{"compound": "SnGeO4", "space_group": "No. 31", "system": "(100) surface, slab thickness = 9.3 Å", "method": "DFT (PBE)", "mean distance to the nearest neighbour [Å]": 1.904, "distance between the film's outermost nuclei [Å]": 8.344, "shortest distance between two atoms [Å]": 1.779}
{"compound": "InGaAl2N4", "space_group": "Cm", "system": "neutral Al-on-Ga antisite, 32-atom cell", "method": "HSE06@PBE", "computed widest gap near the Fermi level [eV]": 3.008, "computed gap between filled and empty levels [eV]": 3.008}
{"compound": "Sn3Si2GeO12", "space_group": "P2", "method": "r2SCAN meta-GGA", "mean distance from Si to its 4 nearest neighbours [Å]": 1.625, "mean distance from Ge to its 4 nearest neighbours [Å]": 1.740}
{"compound": "TaW2MoS8", "space_group": "Pmm2", "system": "As substituting for S (next to 2 Ta and 1 W), 1 in 16", "method": "r2SCAN+D3(BJ)", "density of states within about 0.4 eV of the Fermi level [states/eV per atom]": 0.240}
{"compound": "Fe3Co", "system": "(010) film, about 8 Å thick ({110} on the underlying cubic axes)", "method": "rVV10", "net moment [μB per atom]": 2.4}
{"compound": "SnGe2O6", "space_group": "No. 15", "system": "(001) surface, slab thickness = 10.6 Å", "method": "DFT (PBE)", "electron affinity [eV]": 6.0}
{"compound": "Sn5SSe4", "space_group": "No. 166", "system": "(11-20) surface, slab thickness = 6.3 Å", "method": "DFT (PBEsol)", "work function [eV]": 4.2}
{"compound": "SnSSe", "space_group": "No. 156", "system": "2D slab, layer count 2", "method": "PBE+D3", "cleavage energy [J/m²]": 0.3}
{"compound": "InAlAsSb", "space_group": "R3m", "system": "neutral Al vacancy, 28-atom cell", "method": "AM05", "density of states within about 0.4 eV of the Fermi level [states/eV per atom]": 0.391}
{"compound": "Al4BAs5", "space_group": "Imm2", "method": "PBE+D4", "hole mass (harmonic mean over directions) [m_e]": 0.214}
{"compound": "Hg2ZnTe3", "space_group": "P1", "method": "r2SCAN meta-GGA", "lattice constant a [Å]": 4.528, "lattice constant b [Å]": 7.870, "lattice constant c [Å]": 11.99}
{"compound": "Al2PAs", "space_group": "P3m1", "system": "neutral As vacancy (site 2 of 2), 32-atom cell", "method": "DFT (PBE)", "remark": "doubtful: the moment doesn't fit the electron count, so bands are partly filled on this k-mesh", "computed widest gap near the Fermi level [eV]": 0.396, "computed gap between filled and empty levels [eV]": 0.000}
{"compound": "ZnPtY", "space_group": "No. 107", "system": "(110) surface, slab thickness = 12.4 Å", "method": "revPBE", "remark": "doubtful: it includes the strain energy of another functional's geometry", "surface energy [J/m²]": 0.7}
{"compound": "molybdenum ditelluride", "space_group": "No. 11", "system": "2D slab, layer count 2", "experimental value": "MoTe2 (1T' (monoclinic), P21/m): work function = 4.5 eV (film, UPS)", "method": "DFT-LDA", "work function [eV]": 4.7}
{"compound": "ScAlO3", "space_group": "R3c", "experimental value": "ScAlO3 (Pnma): volume = 9.30 Å³/atom (293 K, diffraction)", "method": "DFT (PBE)", "volume [Å³ per atom]": 10}
{"compound": "Cd2ZnS2Se", "space_group": "I-4m2", "system": "(100) surface, 8.1 Å film", "method": "MACE-MPA-0 (machine-learned potential)", "surface energy [J/m²]": 0.3}